Simulation summary

Formula  Symmetry  Case  measured  Functional  Remark  Result
TaSe$_{2}$  -  nanosheet  -  DFT (r2SCAN)  -  N(E) within ~0.2 eV of E$_{F}$ 0.570 states/eV per atom; mean 2D Young's modulus 82.09 N/m
Mn$_{3}$Ga  Pm-3n  -  -  MACE-MPA-0 (machine-learned potential)  not the ground state  lowest zone-center optical phonon frequency (negative if imaginary) 81.24 cm-1
cubic SrCoO$_{3}$  -  -  ordered moment 2.1 μB (cubic perovskite, polycrystal, for Co, electrochemical synthesis)  DFT (PBE)  -  N(E) within ~0.2 eV of E$_{F}$ 0.675 states/eV per atom; degree of spin polarisation around E$_{F}$ -74.97 %; maximum local spin moment 1.786 Bohr magnetons
cubic Sr$_{2}$MgWO$_{6}$  -  -  Sr2MgWO6 (I4/m): band gap 3.6 eV (powder, diffuse reflectance)  PBE0@PBE  -  theoretical minimum direct band gap 5.418 eV
Hf$_{2}$Te$_{2}$P  -  nanosheet, in the Ti$_{2}$Te$_{2}$P lattice  -  WC  -  N(E) within ~0.2 eV of E$_{F}$ 0.426 states/eV per atom
NiZn5O6  P3m1  -  -  DFT (PBEsol)  -  theoretical band gap 0.00 eV
Ga$_{2}$AlSb$_{2}$As  P3m1  -  -  PBEsol+SOC  -  theoretical band gap 0.00 eV
In$_{4}$Al$_{2}$N$_{5}$P  Cm  +1.2% biaxial strain parallel to (001)  -  DFT (PBEsol)  -  longest In–neighbour distance in the first coordination sphere 2.437 Å; out-of-plane strain ε$_{⊥}$ for the (001) orientation -0.838 %
Cu$_{2}$AuIn  F-43m  at 12 gigapascals  -  r²SCAN+D3(BJ)  -  N(E) within ~0.2 eV of E$_{F}$ 0.237 states/eV per atom; Fermi velocity averaged over the Fermi surface 13.84 10⁵ m/s
Hf$_{3}$N$_{2}$  R3m  -1.6% biaxial strain parallel to (10-10)  -  DFT (PBEsol)  -  N(E) within ~0.2 eV of E$_{F}$ 0.566 states/eV per atom; E$_{strained}$ − E$_{unstrained}$ 9.656 meV/atom; mean in-plane stress σ$_{∥}$ (positive = tensile) -7.404 GPa
WVN$_{2}$  P3m1  -  -  DFT (r2SCAN)  -  heat of formation -0.61 eV atom⁻¹
PbTe  P63/mmc  -  PbTe (Fm-3m): volume 33.90 Å³/atom (diffraction)  DFT (PBE)  -  volume per atom 36.0 A^3/atom
CdSnSi$_{2}$O$_{7}$  C2  -  -  DFT (PBEsol)  -  directionally averaged hole effective mass (harmonic mean) 1.786 m_e
Mg$_{2}$SnSiN$_{4}$  I-4  +1.5% [100] uniaxial strain, lateral dimensions fixed  -  PET-OMat-S+D3(BJ) (machine-learned potential)  without LO-TO splitting  highest optical phonon frequency at Γ 754 cm-1
CsCuI$_{3}$  P6$_{3}$/mmc  -  -  PW91  doubtful: it includes the strain energy of another functional's geometry  heat of formation -0.77 eV atom⁻¹
SrZrO$_{3}$  Cmcm  -  -  HSE06@PBE  -  theoretical band gap 5.47 eV